Calculated properties

r2SCAN meta-GGA run on Ag2KS4Sb [I-42m, tetragonal] finished: low-frequency dielectric constant = 9.8
PBEsol, at 300 K with vibrations run on BBeIr2Lu [I4mm, tetragonal] finished: atomic volume at 300 K with phonon contributions (PBEsol) = 13.60 Å³ per atom
DFT (PBEsol) run on LiPtCu2 [P4/mmm] finished: net magnetic moment μ = 0.00 μB/atom
r2SCAN meta-GGA run on CaY2Ga6 [P6/mmm] finished: atomic volume = 21.4 Å³ per atom
PBEsol, Reuss's bound at 300 K run on PrOs2B2 [Fddd] finished: PBEsol Reuss bulk modulus K_R at 300 K = 201 GPa
r²SCAN+D4 run on BN [P-6m2] finished: atomic volume = 8.9 Å³ per atom [experiment: BN (F-43m): volume = 5.91 Å³/atom (diffraction)]
r2SCAN meta-GGA run on BrFRb3 [P3m1, trigonal] finished: optical transmission window width above the lowest-energy plasmon = 5.04 eV, width of the hyperbolic energy window = 1.29 eV, chroma C* = 44, L* = 53, red–green coordinate a* = -26, b* component in CIE L*a*b* color space = 36
r²SCAN+rVV10, from the Fermi surface run on HfNi4As2 [P42/mnm] finished: mean free-carrier plasma frequency ω_pl = 3.41 eV
r²SCAN+rVV10 run on LiNbS2 [R3m, rhombohedral] finished: density = 4.34 g/cm3, energy above the convex hull of competing phases = 14 meV/atom, crystal binding energy relative to isolated atoms = 5.15 eV atom⁻¹
DFT (PBEsol) run on ClSZr [Pmmn, orthorhombic] finished: net magnetic moment μ = 0.00 μB/atom
r2SCAN meta-GGA run on HgMg3Sr4 [Im-3m, cubic] finished: formation energy = -0.16 eV atom⁻¹
r²SCAN+rVV10 run on AlPSe4 [I222, orthorhombic] finished: net magnetic moment μ = 0.00 μB/atom